Calculated properties

Co3In3O14V2 (Cm) by PBE+U -> net spin moment 0.18 Bohr magnetons per atom
C10H22Cl4Se2Sn (C2/c), under an applied pressure of 1 GPa by HSE06+D3 -> lattice parameter a 8.991 Å, lattice constant b 11.43 Å, c-axis lattice parameter 16.54 Å, D_calc 2.226 g/cc, mean nearest-neighbor separation 1.304 Å, minimum first-shell distance around Cl 2.395 Å; vs experiment: C10H22Cl4Se2Sn (C2/c): a = 9.186, b = 11.811, c = 17.178 Å (single crystal, 120 K, single-crystal X-ray diffraction, on the paper's own axes)
CsF6Ir (R-3m), -0.75% [0001] uniaxial strain by vdW-DF-C09 -> calculated bandgap energy 0.00 eV
PdPtSi2 (R3m) by PET-OMat-S (machine-learned potential) (remark: without LO-TO splitting) -> maximum zone-center phonon frequency (no LO-TO splitting) 363 1/cm
Pt3Ta (Fm-3m) by HISS -> electronic density of states near the Fermi level (within about 0.2 eV) 0.629 states/eV per atom, mean Fermi velocity ⟨vF⟩ 5.593 10⁵ m/s, C11 161.5 GPa, C12 343.2 GPa, C44 156.9 GPa
Sr2MnGa2O6 (R-3m), at 5 GPa by GGA-PBEsol -> net spin moment 0.27 Bohr magnetons per atom
InGa3Te2Se2 (Cm) by M06 (remark: doubtful: the result may owe much to the strain of another method's geometry) -> calculated minimum direct band gap 1.483 eV
La2Ni3Pt (R-3m), using the Ca2PtNi3 cell parameters by r²SCAN -> K0 174 GPa
C22H25Br2NO2S2Pb (P-1) by GGA-PBEsol (remark: doubtful: it includes the strain energy of another functional's geometry) -> ΔEf -0.06 eV/atom
CdLa2MnO6 (R3), R3 site ordering, fraction of unlike pairs = 57% by mBEEF (remark: doubtful: it includes the strain energy of another functional's geometry) -> ΔEf -2.74 eV/atom
SrAg4Sn (F-43m) by r²SCAN -> calculated minimum direct band gap 0.314 eV
FeMn (Cmmm) by MEAM (force field) -> K0 146 GPa
Al2Co2Ni (R3m) by LDA -> net spin moment 0.36 Bohr magnetons per atom
AlHfZr (P63/mmc) by BEEF-vdW -> ΔEf -0.31 eV/atom
SnO2 (C2/m) by HISS -> mean atomic volume 12.5 Å^3/atom; vs experiment: SnO2 (P42/mnm): volume 11.92 Å³/atom (diffraction)
Zr2PtSi2 (Immm) by GGA-PBEsol -> ΔEf -1.12 eV/atom